First-principles data

Crystal; Space group; System; Theory; Remark; Result; experiment
Sc2MnAuC; P4/mmm, No. 123; -; HSE06; not the ground state; magnetic moment 0.7 Bohr magnetons per atom; -
SrCaAgSb; F-43m, No. 216; -; evGW0@r2SCAN; doubtful: the gap is so narrow that the bands may be crossed or inverted; calculated band gap 0.1 eV; -
ordered Sn0.75Ge0.25O2; P-4m2, No. 115; under 10 GPa; r²SCAN; -; average volume per atom 12 Å³/atom; -
VNb2; P-3m1, No. 164; -; HSE06; doubtful; average Fermi velocity 3.166 10⁵ m/s; -
CaAgSeCl; R-3m; -1.5% biaxial strain in the (0001) plane; optB88-vdW; -; average volume per atom 24 Å³/atom; -
Zr2N2Se; P6_3/mmc, No. 194; ε_biax = -1% in the (0001) plane; HISS; -; average volume per atom 15 Å³/atom; -
Ni4InSn7; Amm2, No. 38; -; GGA-PBEsol; -; "vt (polycrystal) 2.336 km s⁻¹; θD^el 294.4 K"; -
In3Se2S2; C2/m, No. 12; -; r²SCAN; without LO-TO splitting; highest Γ-point phonon frequency 227 cm-1; -
Sc4AsSb2Bi; P2/m, No. 10; -; SCAN+rVV10; -; DOS within ~0.4 eV of EF 0.184 states/eV per atom; -
HfAu5Al; P4/mmm; -; HSE12s; -; DOS within ~0.2 eV of EF 0.408 states/eV per atom; -
Ba2GeTe4; P21/m; -; PET-OMat-S (machine-learned potential); -; Γ-point frequency of the computational cell's topmost phonon branch 221.4 cm-1; -
Cr5Al; P4/mmm; -; HSE06; doubtful; "DOS within ~0.2 eV of EF 0.141 states/eV per atom; spin polarization ratio near the Fermi energy -15.37 %; largest on-site spin moment 3.225 Bohr magnetons"; -
Ti2NbSi2; P4/mbm, No. 127; uniaxial strain ∥ [110]: -1.5%; r²SCAN; -; "DOS within ~0.2 eV of EF 0.445 states/eV per atom; energy relative to the unstrained structure 3.191 meV/atom; σ (uniaxial, tension positive) -4.358 GPa"; -
LiBSiS4; I-4; -; r²SCAN; -; ΔEf -0.9 eV per atom; -
Ni4MgIn5Sn2; P-42m; -; GGA-PBEsol; -; "DOS within ~0.4 eV of EF 0.440 states/eV per atom; Voigt–Reuss–Hill shear modulus 39.15 GPa; Young's modulus (Voigt–Reuss–Hill average) 102.7 GPa; Γ-point frequency of the computational cell's topmost phonon branch 235.3 cm-1; excess enthalpy over a mechanical mixture of P-43m Ni4Mg3In5 and P-43m Ni4In5Sn3 -4.348 meV/atom; Poisson's ratio from the Hill-averaged bulk and shear moduli 0.312"; -
niobium monosulfide; P-6m2, No. 187; -; MACE-MPA-0 (machine-learned potential); -; lowest zone-centre optic mode frequency (negative when imaginary) 229.5 cm-1; -
MgB2C2; I4/mcm; -; GGA-PBEsol; -; ΔEf 0.0 eV per atom; -
CsTlPb2Cl6; R3, No. 146; -; WC; -; direction-averaged hole mass mh (harmonic mean) 0.373 m₀; -
YNbGe; P4/nmm, No. 129; -; PBEsol+DMFT; -; "long-time d-shell moment in the paramagnet (maximum over sites) 0.082 Bohr magnetons; largest equal-time local magnetic moment of any d shell 1.730 Bohr magnetons; quasiparticle mass enhancement 1.037"; -
MnRu4Ga3; R-3m, No. 166; lattice fixed to that of MnCo4Ga3; HSE03; -; calculated band gap 0.0 eV; -
WCu4; I4/m, No. 87; -; r²SCAN; -; "phonon contribution to the basal-plane electrical resistivity at room temperature 37.67 micro-ohm cm; ρph(300 K) along c 32.63 micro-ohm cm; total EPC strength λ 0.314; electronic mean free path at room temperature 4.230 nm"; -
NbNiB; P-62m, No. 189; -; WC; doubtful: it includes the strain energy of another functional's geometry; ΔEf -0.6 eV per atom; -
hexagonal tungsten carbide; P-6m2, No. 187; ε_biax = +3% in the (11-20) plane; GGA-PBEsol; -; average volume per atom 11 Å³/atom; unstrained WC (P-6m2): volume = 10.38 Å³/atom (diffraction)
CaZrRhAl; F-43m, No. 216; -; B3LYP; -; calculated Eg^dir 2.004 eV; -